DFT results

PET-MAD-S 1.6 (machine-learned potential) gives Ga2NP [No. 156] (+2.4% uniaxial strain along [0001]) a lowest optical phonon at the zone centre (negative if imaginary) of 105.8 cm⁻¹.
GGA-PBEsol gives AsSb [No. 123] a calculated band gap of 0.00 eV. In experiments on AsSb (R3m), the band gap is 0 eV (metallic, no gap).
GGA-PBE predicts that NiMo2VSi2 [No. 51] has a formation energy of -0.36 eV per atom.
HSE06 hybrid DFT gives a freestanding sheet of GeBiInTe4 a calculated band gap of 0.31 eV.
PET-OMat-S (machine-learned potential) predicts that half-Heusler CuMgSb [No. 216] has a formation energy of -0.26 eV per atom.
GGA-PBE predicts that a freestanding sheet of ReSSe has a work function of 4.19 eV.
GGA-PBEsol predicts that Li4TeSeO8 [No. 38] (-3% biaxial strain in the (001) plane) has a longest distance from Se to its first shell of neighbours of 1.683 Å and a strain normal to the (001) plane of 3.035 %.
SCAN predicts that Li3Ag2 [P4/mmm] has a volume of 15.9 Å³ per atom.
DFT-LDA gives CrMo5N6 [No. 12] a calculated band gap of 0.00 eV.
GGA-PBE gives MnCuSb [No. 119] (+2% uniaxial strain along [110]) a net magnetic moment of 0.00 μB per atom.
GGA-PBEsol predicts that orthorhombic ZnSiN2 has a calculated smallest direct gap of 3.609 eV.
GGA-PBEsol gives NbHf2TaGe4 [No. 47] (-1.2% biaxial strain in the (001) plane) a longest distance from Ge to its first shell of neighbours of 3.103 Å and a strain normal to the (001) plane of 1.275 %.